Calculated properties

formula  symmetry  system  experiment  functional  remark  result
wurtzite CuI  P63mc  -  volume = 28.51 Å³/atom (diffraction)  DFT (r2SCAN)  -  cell volume per atom 27.3 Å³/atom
Co6 Ga2 Mn3 Sn1  P3̄m1  uniaxial ε_[0001] = -3.6%, ε⊥ = 0  -  DFT (PBEsol)  -  calculated band gap 0.00 eV
zinc-blende GaN  -  +0.8% [001] uniaxial strain  -  PET-OMAD-S (machine-learned potential)  -  lowest ω_opt(Γ) (< 0 if imaginary) 527.4 cm^-1
NiCoSeTe  -  sheet  -  PW91  -  net magnetic moment μ 0.49 μB/atom
Cd6SSe5  P3m1  +2.25% shear strain between [0001] and [11-20]  -  Stillinger-Weber (force field)  -  energy relative to the unstrained structure 1.301 meV per atom; shear stress component 0.680 GPa
O5 Rb2 Sn2  P4/mmm  -  -  SevenNet-0 (machine-learned potential)  -  isotropic shear modulus μ (Hill approximation) 38.07 GPa; modulus of elasticity (Hill average) 97.88 GPa; second-order elastic constant C11 149.5 GPa; second-order elastic constant C12 109.6 GPa; second-order elastic constant C13 31.31 GPa; second-order elastic constant C33 95.36 GPa
AlB3P4  P-43m  +4.5% uniaxial strain along [111], other dimensions held  -  GFN1-xTB (tight binding)  doubtful: the gap is so narrow that the bands may be inverted  harmonic average of the effective mass of holes over crystal directions 0.132 mₑ
Hg1 Mg2 O4 Zn1  Amm2  -  -  DFT (PBE)  -  E_form -1.68 eV/atom
ZnCdCuO3  P4mm  -  -  hybrid DFT (HSE06)  doubtful: a missing or small moment may come from starting with too little spin, or none  maximum atom-resolved spin moment 0.000 Bohr magnetons
Ge1 N8 Si5  R3̄m  -  -  GFN1-xTB (tight binding)  -  effective mass of electrons 0.38 mₑ
B2 Mg1 O6 Sr2  C2/m  +1.5% (010) biaxial strain, out-of-plane dimension fixed  -  WC  -  effective mass of electrons 0.45 mₑ
Pt2 Se4 Te2 V1  P3̄m1  pressure: 6 GPa  -  MS2  -  net magnetic moment μ 0.19 μB/atom
Cd1 Hg1 S1 Te1  Pmm2  -  -  DFT (r2SCAN)  -  cell volume per atom 30.4 Å³/atom
N2 Ta1 Ti1  P6̄m2  pressure: 4 GPa  -  DFT-LDA  -  lattice constant a 2.909 Å; c-axis lattice parameter 5.259 Å; density 11.07 g/cm3; mean nearest-neighbour distance 2.126 Å; minimum distance from Ta to its nearest neighbors 2.147 Å; longest Ta bond length in the first coordination shell 2.147 Å
Ag1 Mo3  Cmmm  -  -  DFT (PBE)  -  bulk elastic modulus 196 GPa
In2 S1 Te1  R3̄m  -  -  PET-OMAD-S (machine-learned potential)  -  isotropic shear modulus μ (Hill approximation) 17.48 GPa; modulus of elasticity (Hill average) 47.18 GPa; second-order elastic constant C11 75.81 GPa; second-order elastic constant C12 43.16 GPa; second-order elastic constant C13 41.44 GPa; second-order elastic constant C33 68.01 GPa